r2SCAN0 run on zinc blende Ge₀.₅Si₀.₅ (No. 216) finished: computed least direct gap = 3.55 eV, density = 3.98 g/cm³, energy above competing phases = 11 meV/atom
r2SCAN+rVV10 run on chalcopyrite silver gallium ditelluride finished: relative energy of the α-NaFeO2-type form = 142 meV per atom
r²SCAN run on Y5ZrN6 (C2/m) finished: shear modulus = 138 GPa, Young's modulus = 331 GPa
DD-RSH-CAM with spin-orbit coupling run on Sr2SnS4 (Ama2) finished: computed band gap = 4.3 eV
r²SCAN run on BeAl2S4 (I-42m) finished: volume = 19 Å³/atom
diffusion Monte Carlo on cohesion (with LDA's fixed nodes, against r2SCAN) run on Mg3BN3 (P63/mmc) finished: correction by diffusion Monte Carlo to the cohesive energy = -0.06 eV per atom
r2SCAN+rVV10 run on LiSi₂N₃ (No. 36) finished: shear modulus = 132 GPa, Young's modulus = 314 GPa
r2SCAN+rVV10 run on BaAs₂P (No. 5) finished: density = 4.93 g/cm³, energy above competing phases = 30 meV/atom, cohesive energy = 3.76 eV/atom
r²SCAN run on Li₂HgSnSe₄ (No. 121) finished: bulk modulus = 34 GPa
HSE run on KBa₂IO₆ (No. 225) finished: computed least direct gap = 4.97 eV
r²SCAN run on CrB-type YGe finished: computed band gap = 0.0 eV; vs lab value: band gap 0 eV (metallic, no gap)
GGA-PBEsol run on C14 TiZn2 (P63/mmc) finished: volume = 14 Å³/atom; vs lab value: volume 15.19 Å³/atom (diffraction)
r²SCAN run on hexagonal magnesium diboride, (10-13) surface plane finished: work function = 4.4 eV
r²SCAN run on Fe₄Al₃Si (No. 123), no spin finished: volume = 11 Å³/atom
r²SCAN run on Ag2NiF4 (Pbam) finished: volume = 13 Å³/atom
r²SCAN run on Tl2HfS3 (P21/m), (10-2) surface finished: surface energy = 0.1 J/m2
r²SCAN run on HfBe₅ (No. 191) finished: density = 6.11 g/cm³, energy above competing phases = -20 meV/atom, cohesive energy = 4.49 eV/atom, states at Fermi level = 0.25 per eV per atom; vs lab value: density 6.006 g/cm³ (X-ray density)
r²SCAN run on Rb3AsS3 (P213), (100) surface finished: ionization energy = 3.7 eV
r²SCAN run on Cr23C6 (Fm-3m) (remark: the magnetic order is undecided) finished: largest atomic moment = 2.40 μB, magnetisation = 0.06 T, size of the spin polarisation at Fermi level = 7 %
r2SCAN+rVV10 run on antifluorite dipotassium telluride finished: energy of formation = -1.2 eV/atom
vdW-DF-cx run on BiIn₃Te₂ (No. 139) finished: density = 7.54 g/cm³, energy above competing phases = 16 meV/atom, states at Fermi level = 0.36 per eV per atom
r²SCAN run on Ga4GeO7 (Pmn21) finished: density = 4.46 g/cm³, energy above competing phases = 142 meV/atom, cohesive energy = 4.75 eV/atom
r²SCAN run on rhodium monogermanide (No. 62), (010) surface plane finished: surface energy = 1.6 J/m2
HSE run on Mg₆VO₈ (No. 225) finished: energy of formation = -2.8 eV/atom
r²SCAN run on MnSn (No. 129), (210) surface plane (remark: perhaps lowered by a distortion) finished: surface energy = 0.6 J/m2
r²SCAN run on Ti₃ZnN (No. 63) finished: net moment = 0.0 μB/atom
derived from the RPA on the spins' coupling (on r2SCAN+U's orbitals) run on spinel manganous ferrite (No. 227) finished: lead of the best antiparallel order over parallel spins by the RPA = 161 meV per magnetic atom
HSE run on Mg₂InPN₄ (No. 31) finished: computed least direct gap = 3.24 eV
r2SCAN+rVV10 run on cristobalite-like germanium(IV) selenide (No. 122) finished: density = 4.73 g/cm³, energy above competing phases = -34 meV/atom, cohesive energy = 3.46 eV/atom; vs lab value: GeSe2 (amorphous): density 4.16 g/cm³ (293 K); GeSe2 (phase not stated): cohesive energy 3.14 eV per atom (heats of formation)
r²SCAN run on ordered Na₀.₈Li₀.₂F (No. 71), (103) surface plane finished: surface energy = 0.5 J/m2
r²SCAN run on calcite-type magnesium carbonate finished: density = 3.02 g/cm³, energy above competing phases = -150 meV/atom, cohesive energy = 5.78 eV/atom; vs lab value: density 3.01 g/cm³, cohesive energy 2707.7 kJ/mol (enthalpy of atomisation at 298 K)
HSE run on ferric antimonate (No. 65) finished: largest atomic moment = 4.07 μB, magnetisation = 0.00 T, lead of parallel spins over the best other order = -18 meV per magnetic atom